First-principles data

Q: What does PBEsol give for La2InFeO6 in R-3, no. 148 (remark: not the ground state)?
A: The elastic constant C11 is -5.05 GPa, the elastic constant C12 is 404.7 GPa, the elastic constant C13 is 95.44 GPa, the elastic constant C33 is 227.0 GPa, the elastic constant C44 is -626.0 GPa and the maximum local spin moment is 3.880 μ_B.

Q: What does PBEsol give for Ca2Si3O8 in C2/m?
A: The lowest ω_opt(Γ) (< 0 if imaginary) is 151.1 1/cm, the orientationally averaged electronic relative permittivity ε_r,∞ is 3.306 and the long-wavelength index of refraction (isotropic average) is 1.818.

Task: estimate the HSE06 result for CdTe in Pmmn, no. 59.
Answer: calculated lowest direct band-gap energy E_dir 1.560 eV
In the lab, CdTe (F-43m) shows a band gap of 1.47 eV (direct).

Task: estimate the M06-HF result for TlLiCd3O4 in Cm, no. 8.
Answer: calculated E_gap 8.51 eV

Q: What does PBEsol give for NaAuBaTe2 in P2/c, no. 13?
A: The K_0 is 24 GPa.

Task: estimate the HSE06 result for CdSnS2 in P4/mmm, no. 123.
Answer: volume 22.3 Å³ per atom

Q: What does PET-OMAD-S (machine-learned potential) give for ZrAuAl in P63/mmc (+3% uniaxial strain along [11-20])?
A: The volume is 18.0 Å³ per atom.

Q: What does PBEsol+DMFT give for NiO2F2 in P-1?
A: The calculated E_gap is 0.65 eV.

Q: What does r2SCAN+D4 give for K2NiF4-type Ca2SiO4 (+2% biaxial strain in the (100) plane)?
A: The volume is 10.8 Å³ per atom.
Experimentally, unstrained Ca2SiO4 (P21/c) has a volume of 12.32 Å³/atom (diffraction).

Task: estimate the LAK result for BaPt3Ge2 in P6/mmm, no. 191 (remark: doubtful).
Answer: DOS near E_F (about ±0.2 eV) 0.520 states/eV per atom

Q: What does HSE06 give for ScAuO2 in P6_3/mmc, no. 194 (+1% biaxial strain in the (0001) plane, other dimensions held)?
A: The calculated lowest direct band-gap energy E_dir is 3.061 eV.

Q: What does HISS give for Ca2HfZrAs4 in P2/m (remark: without LO-TO splitting)?
A: The maximum zone-center phonon frequency (no LO-TO splitting) is 244 1/cm.

Q: What does LDA give for InSb2O4Br in P4/mmm?
A: The heat of formation is -1.63 eV atom⁻¹.

Task: estimate the HSE12s result for TiNiSi4 in R-3m.
Answer: calculated E_gap 0.00 eV

Task: estimate the r2SCAN+D3(BJ) result for K2NiF4-type Rb2MgF4 in I4/mmm, no. 139.
Answer: volume 15.9 Å³ per atom

Task: estimate the PET-MAD-S 1.6+D3(BJ) (machine-learned potential) result for CuAu-ordered CuAlS2 (at 9 GPa).
Answer: mean phonon thermal conductivity κ_ph at a temperature of 300 K 6.255 W/(m·K), lattice contribution to the thermal conductivity normal to the c axis at 300 K 7.094 W/(m·K), c-axis lattice thermal conductivity at 300 K 4.576 W/(m·K) and orientation-averaged phonon thermal conductivity at 300 K for isotopically pure material 6.297 W/(m·K)